Computed values

Within r2SCAN meta-GGA, Na3AuNb2O4 (R-3m, No. 166) is found to have a magnetic moment of 0.00 μB per atom.

Within DFT (PBE), La5Tl3I (P63/mcm) is found to have a magnetic moment of 0.00 μB per atom.

SrMg2As2 (I4/mmm, No. 139) was studied in HSEsol, where its magnetic moment equals 0.00 μB per atom.

Within r2SCAN meta-GGA, YCuBi2 (P4/nmm, No. 129) is found to have a magnetic moment of 0.00 μB per atom.

Within r2SCAN meta-GGA, TaWNi2B2 (P21/m) is found to have a magnetic moment of 0.00 μB per atom.

Within r2SCAN meta-GGA, CaBN (Cmcm) is found to have a magnetic moment of 0.00 μB per atom.

Within r2SCAN+U, La2Mn3O6 (P-1, No. 2) is found to have a magnetic moment of 0.00 μB per atom.

Os2Rh2Ir (R-3m) was studied in r2SCAN meta-GGA, where its magnetic moment equals 0.00 μB per atom.

Within r2SCAN+U, yttrium chromate(VI) (Y2Cr3O12) (C222, No. 21) is found to have a magnetic moment of 0.00 μB per atom.

Within r2SCAN+U+rVV10, KMn4O8 (C2/m, No. 12) (remark: the magnetic order is undecided) is found to have a magnetic moment of 0.38 μB per atom.

Within r2SCAN+rVV10, TlUOBr4 (C2/m, No. 12) is found to have a magnetic moment of 0.00 μB per atom.

Within rev-vdW-DF2, GST-225 (Ge2Sb2Te5) (P3m1, No. 156) is found to have a magnetic moment of 0.00 μB per atom.

Within r2SCAN+D4, trifluorochlorosilane (SiClF3) (Cmc2_1, No. 36) is found to have a magnetic moment of 0.00 μB per atom.

Within r2SCAN+rVV10, NaSrLaBr6 (P3, No. 143) is found to have a magnetic moment of 0.00 μB per atom.

Within r2SCANh, Ca3AsN (Pm-3m, No. 221) is found to have a magnetic moment of 0.00 μB per atom.

FeOCl·2H2O (P1, No. 1) was studied in r2SCAN meta-GGA, where its magnetic moment equals 0.00 μB per atom.

Within r2SCAN meta-GGA, MnAgAs (P6_3mc, No. 186) is found to have a magnetic moment of 0.00 μB per atom.

Ca2FeReO6 (P2_1/c, No. 14) was studied in r2SCAN meta-GGA, where its magnetic moment equals 0.00 μB per atom. When it is measured, the saturation moment per atom is 0.24 μB (double perovskite).

Within r2SCAN meta-GGA, Li4SnO4 (Cmcm, No. 63) is found to have a magnetic moment of 0.00 μB per atom.

Sr2Ru2GeN (Immm, No. 71) was studied in r2SCAN meta-GGA, where its magnetic moment equals 0.00 μB per atom.

Within r2SCAN+U, NiCoFe4O8 (R3m, No. 160) is found to have a magnetic moment of 0.64 μB per atom. When Co0.5Ni0.5Fe2O4 (cubic spinel, Fd-3m) is measured, the saturation moment per atom is 0.3471 μB (nanostructure, 10 K, vibrating sample magnetometry).

Within r2SCAN meta-GGA, RhPdPb (Pnma, No. 62) is found to have a magnetic moment of 0.00 μB per atom.

Within r2SCAN+rVV10, TlAl3TeO8 (R-3m, No. 166) is found to have a magnetic moment of 0.00 μB per atom.

Within r2SCAN meta-GGA, Li3Lu (P6_3/mmc, No. 194) is found to have a magnetic moment of 0.00 μB per atom.